Calculated properties

Ga₅PAs₄ (R3m), +1% equibiaxial strain in (0001)
functional: r²SCAN
mean electron mass: 0.07 m_e

Al₂Cu (I4/mmm)
functional: GGA-PBEsol
remark: without LO-TO splitting
top optical phonon: 278 cm-1

ZnHgCdSe₃ (Imm2)
functional: Stillinger-Weber (force field)
lowest optical phonon at the zone centre (negative if imaginary): 60.21 cm⁻¹

anatase HfO₂, +1% equibiaxial strain in (001)
functional: vdW-DF
volume: 15 Å³/atom
experimental value: unstrained HfO2 (P21/c): volume 11.53 Å³/atom (diffraction)

W₃MoS₈ (R3m), -1.5% equibiaxial strain in (0001)
functional: PBE+D3(BJ)
remark: without LO-TO splitting
top optical phonon: 451 cm-1

CoLiO₂ (P4/mmm)
functional: GGA-PBE
mean Fermi velocity: 2.955 10⁵ m/s
spin polarisation near the Fermi level: -52.10 %
largest spin moment on one atom: 2.109 μB

MoZrTi₂Si₄ (Pm), uniaxially strained by +1.2% along [100]
functional: MACE-MPA-0 (machine-learned potential)
energy relative to the unstrained cell: 1.581 meV/atom
uniaxial stress, positive in tension: 2.776 GPa

Zr₃WS₂Se₆ (P3m1)
functional: GFN1-xTB (tight binding)
remark: doubtful: it relaxed to a cell whose proportions differ from the given one's by over 8%
volume: 22 Å³/atom

Ti3VSi2Ge2 (Pmmm), +1.6% biaxial strain in the (001) plane
functional: r²SCAN
remark: doubtful: the average over energy may be far from the value at the Fermi level itself, and can even change the other way
density of states within about 0.2 eV of the Fermi level: 0.581 states/eV per atom

SnInAg₉Au (P4mm), uniaxially strained by -2% along [001]
functional: r²SCAN
mean transverse strain: 0.822 %

SnHf₂Sr₃O₉ (P3̄m1), -0.8% equibiaxial strain in (0001)
functional: WC
mean electron mass: 0.40 m_e

GeSi₂N₄ (P2₁/m), +2.4% strain along [001], no Poisson relaxation
functional: r2SCAN+D3(BJ)
computed smallest direct gap: 3.808 eV